PBEsol predicts that a slab model of the (10-10) surface of indium mononitride (~12 Å thick, outermost In replaced by Ga) has an IP of 5.46 eV.

PBE predicts that a slab model of the (110) surface of sodium lanthanum oxide (~8 Å thick, outermost La replaced by Lu) has an IP of 4.29 eV.

LDA predicts that an ultrathin sheet of ZrSnSSe3 in Cm, no. 8 (2 monolayers) (remark: doubtful) has an IP of 6.10 eV.

HSE06 predicts that a neutral S-on-Sn antisite in a sheet of SnS2 (36-atom cell) has an IP of 7.20 eV.

PBEsol gives a (001)-oriented surface of CaMgO4 in P2_1/c, no. 14 (7.8 Å thick layer) an IP of 4.58 eV.

PBEsol predicts that a (11-20)-oriented surface of InGaSbBi in R3m, no. 160 (9.1 Å thick layer) has an IP of 4.36 eV.

PBEsol predicts that a (11-20)-oriented surface of Tl2TiF6 in P-3m1, no. 164 (8.8 Å thick layer) has an IP of 7.66 eV.

PBE gives the (11-20) surface of In2PAs in P3m1 (8.6 Å film) an IP of 5.23 eV.

revPBE gives a (11-20)-oriented surface of InAlPAs in R3m, no. 160 (4.1 Å thick layer) an IP of 5.50 eV.

HSE06@PBE predicts that a (110)-oriented surface of α-caesium chloride in Pm-3m, no. 221 (5.8 Å thick layer) has an IP of 6.46 eV. As measured, CsCl (Pm-3m) has an ionisation energy of 7.71 eV (photoelectric threshold).

r²SCAN predicts that the (100) surface of Y2Si3N4O3 in P-421m (3.8 Å film) has an IP of 5.19 eV.

PBE gives the (100) surface of GaPO4 in I-4 (4.9 Å film) an IP of 8.19 eV.

PBEsol gives a (001)-oriented surface of bronze-phase titanium(IV) oxide (18.8 Å thick layer) (remark: doubtful: the k-points may have missed a band edge, or a crossing of bands) an IP of 7.01 eV. In experiments on TiO2 (P42/mnm), the ionisation energy is 7.36 eV (single crystal, (001) face, photoelectron spectroscopy).

PBE gives a (110)-oriented surface of pyrite-type zinc diselenide in Pa-3, no. 205 (4.4 Å thick layer) an IP of 5.24 eV.

PBE+D3(BJ) gives a (11-20)-oriented surface of Al2PAs in R3m, no. 160 (9.9 Å thick layer) an IP of 5.60 eV.

PBE+D3(BJ) gives a (010)-oriented surface of Ge2N2O in Cmc2_1, no. 36 (11.6 Å thick layer) an IP of 6.61 eV.

r²SCAN+D3(BJ) gives a slab model of the (110) surface of indium monoantimonide (around 9 Å in thickness) an IP of 4.79 eV.

HSE06@PBE predicts that an ultrathin sheet of WSSe in P-3m1, no. 164 (2 monolayers) has an IP of 4.68 eV.

HSE06@PBE predicts that a (001)-oriented surface of rocksalt lead monoselenide in Fm-3m, no. 225 (15.2 Å thick layer) has an IP of 4.65 eV.

PBE gives a (11-20)-oriented surface of BaSrF4 in R-3m, no. 166 (6.5 Å thick layer) an IP of 6.16 eV.

LDA gives a (11-20)-oriented surface of PbCdSeTe in R3m, no. 160 (8.5 Å thick layer) an IP of 5.05 eV.

revPBE+D3(BJ) gives the (11-20) surface of Li2Ag2Cl3Br in R3m (9.5 Å film) an IP of 6.13 eV.

r²SCAN+rVV10 gives an ultrathin sheet of Ge2SeTe in P2_1/m, no. 11 (2 monolayers) (remark: doubtful: the cells may differ in a second way, such as a distortion that only some of them made, so their differences needn't come from the stated change) an IP of 4.34 eV.

vdW-DF-C09 gives a (110) film of GaP (about 8 Å thick, with N for the outermost P) an IP of 5.04 eV.

HSE06 gives the (0001) surface of h-MgO in P63/mmc (12.7 Å film) an IP of 6.67 eV. In the lab, MgO (Fm-3m) shows an ionisation energy of 6.7 eV (MIES).

PBEsol gives the (001) surface of AlN in Fm-3m (16.2 Å film) an IP of 4.79 eV. When AlN (P63mc) is measured, the ionisation energy is 9.5 eV (air-exposed epitaxial film, unchanged after sputter and anneal, synchrotron ARUPS).

PBEsol gives the (100) surface of rutile SnO2 in P42/mnm (7.2 Å film) an IP of 8.00 eV. Experimentally, SnO2 (P42/mnm) has an ionisation energy of 7.9 eV (valence band maximum relative to vacuum).

r²SCAN predicts that the (001) surface of rock-salt MgSe in Fm-3m (5.4 Å film) has an IP of 5.82 eV.

HSEsol gives the (11-20) surface of Y2GaInN4 in R-3m (6.7 Å film) an IP of 4.10 eV.

optB86b-vdW predicts that an ultrathin sheet of r-boron nitride in R3m, no. 160 (2 monolayers) (remark: doubtful) has an IP of 5.87 eV.

PBE predicts that the (010) surface of CaMgC2N4 in C2/m (6.9 Å film) has an IP of 4.98 eV.

PBEsol gives the (11-20) surface of ScGaZnO4 in R3m (8.2 Å film) an IP of 5.93 eV.